Formula	Space group	System	lab value	Theory	Volume per atom [Å^3/atom]
GeBi2Sb2Te7	P-3m1	+1.5% uniaxial strain along [11-20]	-	DFT-LDA	31.2
NiFe	R-3m	-	NiFe (P4/mmm): volume 11.49 Å³/atom (diffraction)	PET-OMat-S (machine-learned potential)	10.4
CrMnTe₂	P3̄m1, #164	-	-	SevenNet-l3i5 (machine-learned potential)	22.6
NaLi₇O₄	P4̄3m, #215	-	-	PBE+D3(BJ)	8.7
alpha-tungsten monoboride	I4₁/amd, #141	uniaxial strain ε = -4.5% along [001]	unstrained WB (I41/amd): volume 10.27 Å³/atom (diffraction)	DFT (r2SCAN)	10.2
Al₆PAs₂Sb₃	P3m1, #156	+1.5% (0001) biaxial strain	-	DFT (PBEsol)	26.1
tetragonal strontium magnesium molybdate	-	uniaxial strain ε = -1.2% along [100]	unstrained Sr2MgMoO6 (P-1): volume 12.29 Å³/atom (diffraction)	r2SCAN+D3(BJ)	12.1
Na₄Hg₂SbAs	Amm2, #38	-	-	PET-MAD-S 1.6 (machine-learned potential)	25.8
rock-salt tin(II) telluride	Fm3̄m, #225	-	volume 31.55 Å³/atom (diffraction)	r2SCAN+rVV10	31.7
AlBNP	P6̄m2, #187	under 1 GPa pressure	-	PET-MAD-S 1.6+D3(BJ) (machine-learned potential)	14.9
hcp Ru	P63/mmc	-	volume 13.55 Å³/atom (diffraction)	EAM (force field)	13.6
LiPtGa₂	Fm3̄m, #225	-	volume 13.87 Å³/atom (diffraction)	DFT (r2SCAN)	14.2
Sn₃Nb₃C₄Ge₂	P3m1, #156	-	-	DFT-LDA	17.7
Y₄N₃F₃	P2/m, #10	-	-	SevenNet-0 (machine-learned potential)	15.0
In8As5Sb3	Pm	-1.5% biaxial strain in the (100) plane	-	DFT (PBE)	31.5
YbSi	Cmcm	+3% biaxial strain in the (100) plane	-	DFT (PBE)	24.2